ZrCoNiSi2 (space group I-4m2, No. 119); GGA-PBEsol; volume 13.3 Å³ per atom
InGaN2 (space group Cm, No. 8); GGA-PBEsol; lattice constant a 12.33 Å; lattice constant b 3.347 Å; lattice constant c 5.840 Å; density 6.623 g/cm³; mean distance to the nearest neighbour 1.999 Å; β of the conventional cell 117.8 °
Si8Ge7C (space group F-43m, No. 216); GGA-PBEsol; theoretical band gap 0.00 eV
Cu2InAlO4 (space group C2/m, No. 12); GGA-PBE; volume 12.3 Å³ per atom
YSc3InN5 (space group Cm, No. 8), neutral V_Sc (site 2 of 3), 30-atom simulation cell; GGA-PBEsol; mean outward shift of the defect site's first shell of neighbours 0.174 Å; largest shift of a host atom 0.236 Å
WGeSi (space group Fmm2, No. 42), neutral Ge_Si (next to 3 Ge, 2 Si and 5 W), 27-atom simulation cell; LDA; density of states within about 0.4 eV of the Fermi level 0.220 states/eV per atom
Cd4Te3Se (space group P6_3mc, No. 186); GGA-PBEsol; formation energy -0.38 eV per atom
WC-type NbN (space group P-6m2, No. 187), O_N, 1 of 18 replaced; GGA-PBEsol; substitution energy -0.98 eV
YGaO3 (space group R32); GGA-PBEsol; lattice constant a 5.395 Å; lattice constant c 14.25 Å
FeCl2 (space group R-3m, No. 166), two-dimensional (2D) nanosheet, 1L nanosheet; LDA (VWN); density of states within about 0.2 eV of the Fermi level 0.828 states/eV per atom; spin polarisation near the Fermi level -100 %; largest spin moment on one atom 3.492 μB
Cd2SSe (space group P3m1, No. 156); HSE06@PBE; theoretical widest gap near the Fermi level 1.566 eV; theoretical gap between filled and empty levels 1.566 eV
Sn2SSe3 (space group Pm), sheet, 2 layers; PBE+D2 (remark: doubtful); ionization energy 6.09 eV
TaAsO5 (space group Pnma), neutral O vacancy (site 1 of 4), 28-atom cell; revTPSS; theoretical widest gap near the Fermi level 2.269 eV; theoretical gap between filled and empty levels 2.269 eV
Al2TeSe (space group R3m), sheet, 3 layers; r²SCAN+rVV10 (remark: doubtful); electron affinity 3.67 eV
WSiC2 (space group P3m1, No. 156), B_Si (site 2 of 2), 1 of 8 replaced; LDA (remark: doubtful: it includes the strain energy of another functional's geometry); substitution energy 1.76 eV
Ba3SrTaNbO9 (space group P3m1, No. 156); LDA; hole mass (harmonic mean over directions) 1.738 m_e
ZnIn2GeO6 (space group R-3); GGA-PBE; lattice constant a 5.421 Å; lattice constant c 13.70 Å
Cs2RbI3 (space group I4/mmm), neutral Cs-on-Rb antisite, 30-atom cell, from the pure elements; GGA-PBEsol; formation energy -0.15 eV
LiFeAs (space group P4/nmm, No. 129), (100) surface plane, 7.5 Å slab; GGA-PBE (remark: doubtful); work function 4.18 eV
Pb2MoO5 (space group C2/m); GGA-PBEsol (remark: doubtful: it includes the strain energy of another functional's geometry); formation energy -1.65 eV per atom; vs measured: formation enthalpy -1274 kJ/mol (298.15 K, solution calorimetry)
Hf2ZrTiN4 (space group P2/m, No. 10), Sn_Ti, 1 of 4 replaced; GGA-PBEsol; density of states within about 0.4 eV of the Fermi level 0.366 states/eV per atom
CdZnSiO4 (space group I2_12_12_1, No. 24); GGA-PBEsol; electron effective mass 0.31 electron masses
cinnabar HgTe, (10-10) surface plane, 15.1 Å slab; PBE+rVV10L; electron affinity 4.34 eV; vs measured: HgTe (F-43m): electron affinity 5.5 eV
cubic perovskite KMgF3, neutral V_F, 40-atom host supercell, chemical potentials taken from the elemental phases; SevenNet-0+D3(BJ) (machine-learned potential); formation energy 5.12 eV
fluorite CdF2 (space group Fm-3m), (111) surface, 9.3 Å film; WC (remark: doubtful: it includes the strain energy of another functional's geometry); surface energy 0.53 J/m²
Ca2AsCl (space group P3m1, No. 156), neutral Cl_As, 36-atom supercell, +1.5% in-plane biaxial strain, (0001)-oriented in the ordered crystal's frame, pure-element reservoirs; GGA-PBEsol (remark: doubtful); formation energy 0.12 eV
cubic GaSb, (110) surface plane, 8.8 Å slab; PW91; electron affinity 3.86 eV; vs measured: electron affinity 4.06 eV (single crystal, (110) face, photoelectric threshold minus gap)
GeSi3 (space group R3m), Sb substituting for Ge, 1 in 7; GGA-PBEsol; lattice constant a 3.891 Å; lattice constant c 19.14 Å; mean distance from the doped site to its 4 nearest neighbours 2.573 Å; change in volume per atom 1.361 %
GaBi, (110) slab, roughly 13 Å in thickness, outermost Bi sites occupied by P; GGA-PBEsol; work function 4.79 eV
Ni3Ga (space group Pm-3m), (111) surface, 6.2 Å film; GGA-PBE; work function 4.79 eV
HfZrO4 (space group Pmmn, No. 59), (100) surface plane, 7.1 Å slab; LDA; mean distance to the nearest neighbour 1.997 Å; distance between the film's outermost nuclei 5.670 Å; shortest distance between two atoms 1.970 Å
AlSb (space group F-43m), Sn substituting for Sb, 1 in 16; GGA-PBEsol; lattice constant a 6.158 Å; mean distance from the doped site to its 4 nearest neighbours 2.638 Å; change in volume per atom 0.110 %